Calculated properties

Q: What does DD-RSH-CAM+SOC give for AuPS2 (No. 8) (+2.4% axial strain in the [001] direction)?
A: The calculated lowest direct band-gap energy E_dir is 1.100 eV.

Q: What does HSE06 give for tetragonal lanthanum vanadate (No. 141)?
A: The calculated lowest direct band-gap energy E_dir is 4.599 eV.

Q: What does HSE06 give for ordered Cs0.75K0.25AgO (No. 1)?
A: The calculated lowest direct band-gap energy E_dir is 2.625 eV.

Task: estimate the optB88-vdW result for FeSi-type RuGe ((111)-plane biaxial strain: +2.25%, cell clamped out of plane) (remark: doubtful: the gap is so narrow that the bands may be crossed or inverted).
Answer: calculated lowest direct band-gap energy E_dir 0.146 eV
Measurements on unstrained RuGe (B20 cubic, P213) find a band gap of 0.15 eV (ceramic, electrical resistivity).

Task: estimate the HSE06 result for ordered Ge0.5Si2.5C (No. 25) (remark: doubtful).
Answer: calculated lowest direct band-gap energy E_dir 0.436 eV

Task: estimate the HSE12 result for ZnGa4P4S (R3m) (+0.5% biaxial strain in the (11-20) plane).
Answer: calculated lowest direct band-gap energy E_dir 2.666 eV

Q: What does AM05 give for Na2CuAs (No. 63) (-1% axial strain in the [001] direction)?
A: The calculated lowest direct band-gap energy E_dir is 0.674 eV.

Task: estimate the DD-RSH-CAM+SOC result for pyrochlore Lu2Ti2O7 (Fd-3m) (+1% biaxial strain in the (001) plane).
Answer: calculated lowest direct band-gap energy E_dir 5.408 eV

Task: estimate the HSE06 result for BeSiAs2 (No. 122) (lattice fixed to that of BeSiP2).
Answer: calculated lowest direct band-gap energy E_dir 1.342 eV

Task: estimate the DD-RSH-CAM result for cadmium sulphide (No. 160).
Answer: calculated lowest direct band-gap energy E_dir 2.689 eV
Experiment gives CdS (P63mc) a band gap of 2.4 eV (bulk).

Q: What does r2SCAN give for BiGaF6 (R-3) (remark: doubtful: it relaxed to a cell whose proportions differ from the given one's by over 8%)?
A: The calculated lowest direct band-gap energy E_dir is 5.699 eV.

Q: What does GW (G₀W₀@r²SCAN) give for Rb2ZnO2 (Ibam)?
A: The calculated lowest direct band-gap energy E_dir is 3.931 eV.

Q: What does DD-RSH-CAM give for MgIn2Cl4 (No. 12)?
A: The calculated lowest direct band-gap energy E_dir is 3.840 eV.

Task: estimate the HSE06 result for ZrPtO4 (No. 109) (lattice fixed to that of TiPtO4).
Answer: calculated lowest direct band-gap energy E_dir 3.184 eV

Task: estimate the DD-r²SCANH result for KZn4P2As (No. 123) (lattice fixed to that of RbZn4P2As).
Answer: calculated lowest direct band-gap energy E_dir 1.177 eV

Task: estimate the SOGGA result for HfSnS4 (No. 15).
Answer: calculated lowest direct band-gap energy E_dir 0.801 eV

Q: What does r2SCAN give for gallium niobate (No. 119) (lattice fixed to that of AlNbO4)?
A: The calculated lowest direct band-gap energy E_dir is 2.616 eV.

Q: What does rev-vdW-DF2 give for Ga3AlN4 (R3m)?
A: The calculated lowest direct band-gap energy E_dir is 2.087 eV.
As measured, Ga3AlN4 (alloy, P63mc) has a band gap of 3.95 eV (film, 106 nm, 300 K, spectroscopic ellipsometry).

Task: estimate the r²SCANh result for 2H-cuprous aluminate (No. 194) ((11-20)-plane biaxial strain: -3.6%).
Answer: calculated lowest direct band-gap energy E_dir 3.581 eV

Q: What does DSH give for Mg3NSb (Pm-3m)?
A: The calculated lowest direct band-gap energy E_dir is 1.563 eV.
Experimentally, Mg3NSb (Pm-3m) has a smallest direct gap of 1.3 eV (film, 295 K, optical absorption onset).

Task: estimate the evGW0@r²SCAN result for Rb2TlI3 (Immm) (+1.5% biaxial strain in the (001) plane).
Answer: calculated lowest direct band-gap energy E_dir 5.720 eV

Q: What does M06 give for aluminum monoxycarbide (No. 166)?
A: The calculated lowest direct band-gap energy E_dir is 2.679 eV.

Q: What does HSE06 give for Al3BN2P2 (No. 115) (external pressure of 4 GPa)?
A: The calculated lowest direct band-gap energy E_dir is 1.195 eV.

Q: What does MVS give for Mg3ZnO4 (C2/m) (at 4.5 GPa)?
A: The calculated lowest direct band-gap energy E_dir is 5.077 eV.

Task: estimate the HSE06 result for kesterite-type Li2CuPS4.
Answer: calculated lowest direct band-gap energy E_dir 3.379 eV and directional harmonic mean hole mass ⟨1/m_h*⟩⁻¹ 1.138 m₀

Task: estimate the M05-2X result for RbScPH (No. 186).
Answer: calculated lowest direct band-gap energy E_dir 4.957 eV

Task: estimate the HSE06 result for ordered Sn0.125Si0.875 (No. 115) ((001)-plane biaxial strain: -0.5%).
Answer: calculated lowest direct band-gap energy E_dir 0.939 eV

Q: What does HSE06 give for ordered AlP0.6As0.2Sb0.2 (No. 160)?
A: The calculated lowest direct band-gap energy E_dir is 1.430 eV.

Q: What does HSE06 give for K3Ag2AuF6 (No. 12)?
A: The calculated lowest direct band-gap energy E_dir is 4.193 eV.

Task: estimate the rVV10 result for Sn2HfSiO6 (No. 146) ((0001)-plane biaxial strain: -2%).
Answer: calculated lowest direct band-gap energy E_dir 3.135 eV

Task: estimate the TASK result for ScInS3 (No. 161).
Answer: calculated lowest direct band-gap energy E_dir 2.776 eV

Q: What does r²SCAN+D3(BJ) give for ZnCd2S3 (No. 36)?
A: The calculated lowest direct band-gap energy E_dir is 1.951 eV.